{"formula": "TiIrF5", "sg": "I-4", "xc": "r2SCAN+U", "remark": "the magnetic order is undecided", "maximum local magnetic moment [μ_B]": 0.77, "saturation magnetization [T]": 0.11, "min(E_non-FM) − EFM [meV per magnetic atom]": 0.0}
{"formula": "WMoO5", "sg": "#122", "xc": "r2SCAN+rVV10", "maximum local magnetic moment [μ_B]": 0.06, "saturation magnetization [T]": 0.00, "unsigned degree of spin polarisation at EF [%]": 0.00}
{"formula": "Pb2TiVO6", "sg": "I4mm", "xc": "r2SCAN+rVV10", "maximum local magnetic moment [μ_B]": 0.68, "saturation magnetization [T]": 0.00, "min(E_non-FM) − EFM [meV per magnetic atom]": -13}
{"formula": "Fe5O8", "sg": "#2", "xc": "r2SCAN+U", "maximum local magnetic moment [μ_B]": 3.88, "saturation magnetization [T]": 0.35, "min(E_non-FM) − EFM [meV per magnetic atom]": -176}
{"formula": "CuGaF6", "sg": "Fm-3m", "xc": "DFT-r2SCAN", "maximum local magnetic moment [μ_B]": 1.26, "saturation magnetization [T]": 0.00, "min(E_non-FM) − EFM [meV per magnetic atom]": -47.3}
{"formula": "Ca3TiRh4Sn12", "sg": "#132", "xc": "DFT-r2SCAN", "remark": "the magnetic order is undecided", "maximum local magnetic moment [μ_B]": 0.81, "saturation magnetization [T]": 0.00, "unsigned degree of spin polarisation at EF [%]": 0.00}
{"formula": "LaRuSiO5", "sg": "#15", "xc": "r2SCAN+rVV10", "maximum local magnetic moment [μ_B]": 0.43, "saturation magnetization [T]": 0.00, "min(E_non-FM) − EFM [meV per magnetic atom]": -61}
{"formula": "OsNbO4", "sg": "I41/a", "xc": "DFT-r2SCAN", "maximum local magnetic moment [μ_B]": 0.34, "saturation magnetization [T]": 0.00, "unsigned degree of spin polarisation at EF [%]": 0.00, "min(E_non-FM) − EFM [meV per magnetic atom]": -32}
{"formula": "Rh2VIn", "sg": "#225", "xc": "DFT-r2SCAN", "maximum local magnetic moment [μ_B]": 1.85, "saturation magnetization [T]": 0.00, "unsigned degree of spin polarisation at EF [%]": 0.00, "min(E_non-FM) − EFM [meV per magnetic atom]": -16}
{"formula": "CuPt2ScO6", "sg": "#2", "xc": "DFT-r2SCAN", "remark": "the magnetic order is undecided", "maximum local magnetic moment [μ_B]": 0.64, "saturation magnetization [T]": 0.10, "min(E_non-FM) − EFM [meV per magnetic atom]": 0.0}
{"formula": "LiO2", "sg": "#166", "xc": "r2SCAN+rVV10", "remark": "the magnetic order is undecided", "maximum local magnetic moment [μ_B]": 0.33, "saturation magnetization [T]": 0.00, "unsigned degree of spin polarisation at EF [%]": 0.00, "min(E_non-FM) − EFM [meV per magnetic atom]": -3}
{"formula": "WCo", "sg": "#123", "xc": "DFT-r2SCAN", "maximum local magnetic moment [μ_B]": 1.42, "saturation magnetization [T]": 0.00, "unsigned degree of spin polarisation at EF [%]": 0.00}
{"formula": "Ce2CoSe4", "sg": "#7", "xc": "DFT-r2SCAN", "maximum local magnetic moment [μ_B]": 2.29, "saturation magnetization [T]": 0.00, "min(E_non-FM) − EFM [meV per magnetic atom]": -13}
{"formula": "VCoB8", "sg": "#14", "xc": "DFT-r2SCAN", "maximum local magnetic moment [μ_B]": 0.85, "saturation magnetization [T]": 0.15, "unsigned degree of spin polarisation at EF [%]": 20, "min(E_non-FM) − EFM [meV per magnetic atom]": 11}
{"formula": "CsNiO2", "sg": "#12", "xc": "DFT-r2SCAN", "remark": "the magnetic order is undecided", "maximum local magnetic moment [μ_B]": 0.67, "saturation magnetization [T]": 0.00, "min(E_non-FM) − EFM [meV per magnetic atom]": -1}
{"formula": "CrSnSeO4", "sg": "#4", "xc": "r2SCAN+U+rVV10", "remark": "the magnetic order is undecided", "maximum local magnetic moment [μ_B]": 2.39, "saturation magnetization [T]": 0.00, "unsigned degree of spin polarisation at EF [%]": 0.00, "min(E_non-FM) − EFM [meV per magnetic atom]": -28}
{"formula": "CrIr2O7", "sg": "#2", "xc": "r2SCAN+rVV10", "maximum local magnetic moment [μ_B]": 0.87, "saturation magnetization [T]": 0.05, "unsigned degree of spin polarisation at EF [%]": 21}
{"formula": "Nd2CuAlO6", "sg": "#14", "xc": "DFT-r2SCAN", "remark": "4f moments left out", "maximum local magnetic moment [μ_B]": 1.03, "saturation magnetization [T]": 0.00, "min(E_non-FM) − EFM [meV per magnetic atom]": -5}
{"formula": "CoNi2Cu", "sg": "#123", "xc": "DFT-r2SCAN", "maximum local magnetic moment [μ_B]": 2.08, "saturation magnetization [T]": 0.87, "unsigned degree of spin polarisation at EF [%]": 61, "min(E_non-FM) − EFM [meV per magnetic atom]": 54}
{"formula": "Co3RhSi2", "sg": "#31", "xc": "DFT-r2SCAN", "remark": "the magnetic order is undecided", "maximum local magnetic moment [μ_B]": 1.39, "saturation magnetization [T]": 0.21, "unsigned degree of spin polarisation at EF [%]": 10, "min(E_non-FM) − EFM [meV per magnetic atom]": -3}
{"formula": "SrCa2MnAsF5", "sg": "#186", "xc": "r2SCAN+U", "maximum local magnetic moment [μ_B]": 3.98, "saturation magnetization [T]": 0.00, "min(E_non-FM) − EFM [meV per magnetic atom]": -109}
{"formula": "Y2Mn2Te5", "sg": "P-3", "xc": "r2SCAN+rVV10", "maximum local magnetic moment [μ_B]": 4.24, "saturation magnetization [T]": 0.00, "min(E_non-FM) − EFM [meV per magnetic atom]": -269}
{"formula": "CuGaO3", "sg": "C2/m", "xc": "DFT-r2SCAN", "maximum local magnetic moment [μ_B]": 1.03, "saturation magnetization [T]": 0.00, "min(E_non-FM) − EFM [meV per magnetic atom]": -15}
{"formula": "FeSi2B12", "sg": "#62", "xc": "DFT-r2SCAN", "maximum local magnetic moment [μ_B]": 3.11, "saturation magnetization [T]": 0.00, "min(E_non-FM) − EFM [meV per magnetic atom]": -18.5}
{"formula": "Rh3F4", "sg": "#147", "xc": "DFT-r2SCAN", "remark": "the magnetic order is undecided", "maximum local magnetic moment [μ_B]": 0.27, "saturation magnetization [T]": 0.08, "unsigned degree of spin polarisation at EF [%]": 23, "min(E_non-FM) − EFM [meV per magnetic atom]": 0.0}
{"formula": "CuMgFeO4", "sg": "#74", "xc": "r2SCAN+U", "maximum local magnetic moment [μ_B]": 4.02, "saturation magnetization [T]": 0.00, "min(E_non-FM) − EFM [meV per magnetic atom]": -4}
{"formula": "MoMnSb2", "sg": "#8", "xc": "r2SCAN+rVV10", "remark": "the magnetic order is undecided", "maximum local magnetic moment [μ_B]": 3.90, "saturation magnetization [T]": 0.49, "unsigned degree of spin polarisation at EF [%]": 1, "min(E_non-FM) − EFM [meV per magnetic atom]": 0.0}
{"formula": "hexagonal Mn3Sn", "sg": "#194", "expt.": "ordered moment 3 μB (hexagonal, AB-stacked breathing kagome, for Mn, neutron diffraction)", "xc": "DFT-r2SCAN", "maximum local magnetic moment [μ_B]": 3.90, "saturation magnetization [T]": 0.00, "unsigned degree of spin polarisation at EF [%]": 0.00, "min(E_non-FM) − EFM [meV per magnetic atom]": -37}
{"formula": "Mo2O5", "sg": "Cccm", "xc": "r2SCAN+U", "maximum local magnetic moment [μ_B]": 1.49, "saturation magnetization [T]": 0.00, "min(E_non-FM) − EFM [meV per magnetic atom]": -6}
{"formula": "TaVSbTe6", "sg": "P21/m", "xc": "r2SCAN+rVV10", "maximum local magnetic moment [μ_B]": 2.14, "saturation magnetization [T]": 0.00, "unsigned degree of spin polarisation at EF [%]": 0.00, "min(E_non-FM) − EFM [meV per magnetic atom]": -42}
{"formula": "VZnC", "sg": "#1", "xc": "DFT-r2SCAN", "remark": "the magnetic order is undecided", "maximum local magnetic moment [μ_B]": 2.47, "saturation magnetization [T]": 0.00, "unsigned degree of spin polarisation at EF [%]": 2, "min(E_non-FM) − EFM [meV per magnetic atom]": 0.0}
{"formula": "Re3Tc3MnB3", "sg": "P63mc", "xc": "DFT-r2SCAN", "maximum local magnetic moment [μ_B]": 2.84, "saturation magnetization [T]": 0.00, "unsigned degree of spin polarisation at EF [%]": 0.00, "min(E_non-FM) − EFM [meV per magnetic atom]": -27}